First-principles data

At the HISS level, Ba2MnP2O8 in C2/m (+1.6% biaxial strain in the (001) plane, other dimensions held) shows a largest spin moment on one atom of 4.399 μB, an energy relative to the unstrained cell of 4.459 meV/atom and a mean in-plane stress, positive in tension of 2.612 GPa. At the vdW-DF-cx level, CrWB8 in Pmn21, No. 31 (at p = 8 GPa) shows a density of states within about 0.4 eV of the Fermi level of 0.114 states/eV per atom. At the optB88-vdW level, LaCoGa5 in P4/mmm, No. 123 shows a density of states within about 0.2 eV of the Fermi level of 0.366 states/eV per atom. At the PET-OMat-S (machine-learned potential) level, Ba3Zn6Al3SiGe2 in C2 (remark: without LO-TO splitting) shows a highest zone-center phonon of 282 cm⁻¹. According to PBEsol, Ag4CuBr5 in R3m, No. 160 has a volume of 27.2 Å³ per atom. According to r²SCAN, Ca2Ir3Sn in R-3m, No. 166 has a formation energy of -0.53 eV per atom. At the HSE06 level, BaCo2Cl6 in P-31m, No. 162 shows a largest spin moment on one atom of 2.634 μB. At the PET-OMAD-S (machine-learned potential) level, Ge3Si5 in Pmm2, No. 25 shows a volume of 20.9 Å³ per atom. According to PBEsol, Ag2In2Te3S in C2, No. 5 has a mean distance from the Ag site to its first shell of neighbours of 2.491 Å. According to r²SCAN+D3(BJ)-ATM, C4H5N3O2 in P1, No. 1 (at p = 6 GPa) has a volume of 7.6 Å³ per atom. In the lab, C4H5N3O2 (P1) at ambient pressure shows a volume of 9.69 Å³/atom (105 K, diffraction). According to HSE06, GaAl2As3 in P3m1, No. 156 (+3.6% biaxial strain parallel to (0001)) has a lattice constant a of 4.157 Å, a lattice constant c of 19.33 Å, a density of 4.001 g/cm³, a mean distance to the nearest neighbour of 2.461 Å, a shortest distance from Al to its first shell of neighbours of 2.456 Å and a longest distance from Al to its first shell of neighbours of 2.517 Å. According to r²SCAN, Pt3Co2 in Cmmm, No. 65 has a bulk modulus of 239 GPa. According to r²SCAN, PuCo3 in R-3m (+0.5% biaxial strain in the (0001) plane) has a density of states within about 0.4 eV of the Fermi level of 1.657 states/eV per atom, a spin polarisation near the Fermi level of -7.83 % and a largest spin moment on one atom of 4.354 μB. According to r²SCAN, TiIr2Al5 in I4/mmm, No. 139 has a formation energy of -0.72 eV per atom. According to GAM, TiVPt2Se8 in P2/m has a density of states within about 0.4 eV of the Fermi level of 0.506 states/eV per atom, a spin polarisation near the Fermi level of 35.77 % and a largest spin moment on one atom of 1.660 μB. At the r²SCAN level, NaBrF6 in R-3m, No. 166 shows a formation energy of -1.50 eV per atom. At the r²SCAN level, Ge2Sb2Te3S2 in Cm, No. 8 (cell parameters taken from Sn2Sb2Te3S2) shows a mean distance to the nearest neighbour of 2.624 Å and a mean distance from the Ge site to its 6 nearest neighbours of 3.047 Å. At the PET-OMat-S (machine-learned potential) level, HfAlGe in Cmcm, No. 63 shows a bulk modulus of 108 GPa. According to HSE06, Zr2Hf2S7Se in Cm (at 2 GPa) has a calculated smallest direct gap of 0.999 eV. At the PBEsol level, V2Ir in I4/mmm, No. 139 (remark: without LO-TO splitting) shows a highest zone-center phonon of 358 cm⁻¹. According to HISS, RbIrS2 in P-3m1, No. 164 has an elastic constant C13 of 39.34 GPa, an elastic constant C33 of 129.3 GPa, an elastic constant C44 of 34.39 GPa, a Poisson's ratio (Hill average) of 0.263, a longitudinal speed of sound in a polycrystal of 4.641 km/s and a transverse speed of sound in a polycrystal of 2.634 km/s. According to PBEsol+DMFT, TiVN2 in R-3m, No. 166 has a largest lasting moment of a d shell in the paramagnet of 0.750 μB, a largest instantaneous moment of a d shell of 1.931 μB and a mass enhancement of the quasiparticles of 1.829. At the rVV10 level, ReVS2Se2 in P-6m2, No. 187 (cell parameters taken from ZrVS2Se2) shows a mean distance to the nearest neighbour of 2.524 Å and a mean distance from the Re site to its 6 nearest neighbours of 2.569 Å. At the r²SCAN level, NbW2Ge2Si4 in Fmm2, No. 42 (-1.5% [010] uniaxial strain) shows a density of states within about 0.2 eV of the Fermi level of 0.270 states/eV per atom, an energy relative to the unstrained cell of 4.550 meV/atom and a uniaxial stress, positive in tension of -6.959 GPa. At the r²SCAN level, Ge3Si in C2/m, No. 12 (+1.5% [100] uniaxial strain) shows a volume of 22.3 Å³ per atom. At the PBEsol level, MgCdSn2O4 in Cmmm, No. 65 shows a formation energy of -1.26 eV per atom. According to SevenNet-0 (machine-learned potential), In6N4PAs in P3m1 (remark: without LO-TO splitting) has a highest zone-center phonon of 482 cm⁻¹. According to SevenNet-0 (machine-learned potential), TaCo8 in I4/mmm, No. 139 has an elastic constant C44 of 99.50 GPa, a Poisson's ratio (Hill average) of 0.348, a longitudinal speed of sound in a polycrystal of 5.063 km/s, a transverse speed of sound in a polycrystal of 2.445 km/s and an elastic Debye temperature of 363.1 K. According to HSE06, Co3Ag4Cu5 in P3m1, No. 156 has a volume of 14.3 Å³ per atom. According to PBEsol, Cu4Ag2Al9 in C2, No. 5 has a volume of 14.7 Å³ per atom. According to HSE06+D3(BJ), stibnite Sb2S3 in Pnma has a calculated smallest direct gap of 1.980 eV. Experiment gives it a smallest direct gap of 1.72 eV (single crystal, optical absorption). At the PBEsol+SOC level, Mn2Fe3Al4 in P-3m1, No. 164 (at p = 12 GPa) shows a density of states within about 0.2 eV of the Fermi level of 0.954 states/eV per atom, a largest spin moment on one atom of 2.272 μB and a largest orbital moment on one atom, in size of 0.051 μB.